First-principles data

PBE run on Ba2HfPbO6 (P4/mmm), +1% biaxial strain in the (001) plane finished: volume = 16 Å³ per atom
PBE+D3(BJ) run on trigonal Sn2Re2S7Se (#156) finished: volume = 20 Å³ per atom
PBE run on trigonal LiAgB2Si2 (#164), 3 GPa finished: volume = 13 Å³ per atom
rev-vdW-DF2 run on monoclinic WMoS2Te2 (#8), under biaxial strain of +0.75% in the (100) plane finished: volume = 22 Å³ per atom
LDA run on monoclinic Pb8SeTe7 (#12) finished: volume = 31 Å³ per atom
PBE run on rhombohedral MgFeO3 (#148), under biaxial strain of -1% in the (0001) plane finished: volume = 10 Å³ per atom
PET-OMat-S (machine-learned potential) run on rhombohedral InAl4Sb5 (#160) finished: volume = 31 Å³ per atom
RPBE run on CdHgSeTe (R3m), at 2 GPa finished: volume = 33 Å³ per atom
PBE+D3(BJ) run on monoclinic AuScCl4 (#12) finished: volume = 26 Å³ per atom
PBE run on TaTiC2 (P-6m2), at 3 GPa finished: volume = 11 Å³ per atom
PBE run on NiGe (P63/mmc) finished: volume = 14 Å³ per atom [measured: NiGe (Pnma): volume 13.40 Å³/atom (diffraction)]
GFN1-xTB (tight binding) run on rhombohedral Ga2PAs (#160) finished: volume = 23 Å³ per atom
GFN1-xTB (tight binding) run on cubic SnSi2 (#225), 3 GPa finished: volume = 21 Å³ per atom
EAM (force field) run on Mg (Im-3m) finished: volume = 23 Å³ per atom [measured: Mg (P63/mmc): volume 23.24 Å³/atom (diffraction)]
PBE+D3(BJ) run on rhombohedral GeBi2I2 (#166), under biaxial strain of -1.2% in the (0001) plane finished: volume = 33 Å³ per atom
SevenNet-l3i5 (machine-learned potential) run on orthorhombic W2Rh3Co3 (#38), +1% [001] uniaxial strain finished: volume = 13 Å³ per atom
MACE-MPA-0 (machine-learned potential) run on tetragonal CeMo2CSi2 (#123), under biaxial strain of +0.5% in the (110) plane finished: volume = 16 Å³ per atom
PBE run on Ni2Ge (Pnma), -0.75% biaxial strain in the (001) plane finished: volume = 12 Å³ per atom
GFN1-xTB (tight binding) run on trigonal GeSi3C3Sn (#156), under biaxial strain of +0.75% in the (10-10) plane finished: volume = 14 Å³ per atom
PBEsol run on monoclinic Sr2Pd2In (#15), -0.8% [001] uniaxial strain finished: volume = 25 Å³ per atom [measured: unstrained Sr2Pd2In (C2/c): volume 25.54 Å³/atom (diffraction)]
PBEsol run on tetragonal Ba3RhNbO7 (#107) finished: volume = 15 Å³ per atom
PET-OMat-S (machine-learned potential) run on C15 CaPt2 (Fd-3m) finished: volume = 19 Å³ per atom
GFN1-xTB (tight binding) run on trigonal Ti5HfCN5 (#156) finished: volume = 10 Å³ per atom
MACE-MPA-0 (machine-learned potential) run on tetragonal VCoNiSi6 (#107), under biaxial strain of +3% in the (001) plane finished: volume = 14 Å³ per atom
PBE+D3(BJ) run on trigonal Hf2S3Se (#156) finished: volume = 22 Å³ per atom
PBE run on cubic HfSiO4 (#216) finished: volume = 23 Å³ per atom [measured: HfSiO4 (I41/amd): volume 10.73 Å³/atom (diffraction)]
PET-OMat-S (machine-learned potential) run on monoclinic TiRuPd2Si8 (#10), 4 GPa finished: volume = 15 Å³ per atom
PET-OMat-S (machine-learned potential) run on Zr3Ti5Si8 (Pmm2), at 2 GPa finished: volume = 16 Å³ per atom
PBEsol run on Ti4GeSi7 (C2), +2% uniaxial strain along [001] finished: volume = 14 Å³ per atom
rev-vdW-DF2 run on monoclinic SnPtS2Se2 (#10) finished: volume = 23 Å³ per atom
PBE run on tetragonal MnFePt6 (#123) finished: volume = 15 Å³ per atom
SevenNet-l3i5 (machine-learned potential) run on monoclinic LiAg2 (#10), +0.5% [010] uniaxial strain finished: volume = 17 Å³ per atom